Simulation summary

[revTPSS] FeTe2O5Br (space group P21/c): m_spin(Fe) = 3.70 μB [observed: ordered moment 4.02 μB (single crystal, for Fe, amplitude of incommensurate modulated moment, combined 1.8 K and 5 K data, neutron diffraction)]
[BLYP] CuCrO2 (space group R-3m): NAC-corrected ω_max at Γ = 674 cm-1
[PBE+D3] K2O2 (space group Cmce): lattice parameter a = 6.739 Å, unit-cell edge length b = 6.958 Å, lattice parameter c = 6.445 Å [observed: a = 6.736, b = 7.001, c = 6.479 Å (diffraction, on the paper's own axes)]
[PBE] MnBr2 (space group P-3m1) (remark: in its own antiferromagnetic order): magnetic moment = 0.00 Bohr magnetons per atom
[HSEsol] C11b MoSi2: modulus of elasticity in shear (isotropic) = 211 GPa, aggregate Young's modulus = 490 GPa, isotropic transverse contraction ratio = 0.159, C11 = 459 GPa, C12 = 130 GPa, C13 = 102 GPa [observed: shear modulus 164.8 GPa (tetragonal, sample density 5.991 g/cm3, about 96% dense), Young's modulus 440 GPa (at room temperature), Poisson's ratio 0.17 (ceramic), C11 417 GPa, C12 104.2 GPa, C13 83.8 GPa]
[LAK] full-Heusler Co2TiGa: lattice parameter a = 5.935 Å [observed: a = 5.844 Å (diffraction)]
[PBE0] Cs2Ba3(P2O7)2 (space group P212121): theoretical smallest valence-to-conduction band separation at the same k-point = 7.27 eV
[TASK] filled skutterudite CeRu4P12, at the r²SCAN equilibrium geometry: theoretical E_g = 0.46 eV [observed: band gap 0.09 eV (filled skutterudite, resistivity)]
[vdW-DF2] gamma-Ge3N4 (space group Fd-3m): modulus of elasticity in shear (isotropic) = 135 GPa, aggregate Young's modulus = 319 GPa, isotropic transverse contraction ratio = 0.178, C11 = 278 GPa, C12 = 109 GPa, C13 = 109 GPa [observed: shear modulus 188 GPa (laser ultrasonics)]
[PBE0] Fe3Si (space group Fm-3m): m_spin(Fe) = 2.99 μB [observed: ordered moment 2.15 μB (Cu2MnAl type, for Fe, Fe II site)]
[r2SCAN+D4] CsCl-type TmAu (space group Pm-3m): enthalpy of formation = -0.96 eV per atom
[r2SCAN+D4] Ni2MnIn (space group Fm-3m): m_spin(Ni) = 0.52 μB, m_spin(Mn) = 3.83 μB [observed: ordered moment 0.2 μB (for Ni, 50 K, neutron powder diffraction), ordered moment 3.7 μB (for Mn, 15 K, XMCD)]